an estimate of Ce³⁺'s light (PBEsol ΔSCF and a learned potential's force constants, scaled to measurement) run on Li₂CaSiO₄ (lithium calcium silicate) in No. 121 finished: est. Ce(III) 5d-to-4f transition energy in emission = 3.22 eV
PBE run on CeRe₂ intermetallic in No. 227 finished: magnetic moment per atom = 0.00 Bohr magnetons per atom
r2SCAN+rVV10 run on Li₂HfCl₆ (lithium hafnium chloride) in No. 162 finished: cell volume per atom = 21.1 Å^3/atom
r2SCAN run on ordered Cs₀.₆Li₀.₄F in No. 139 finished: ion-clamped dielectric constant (r²SCAN) = 2.30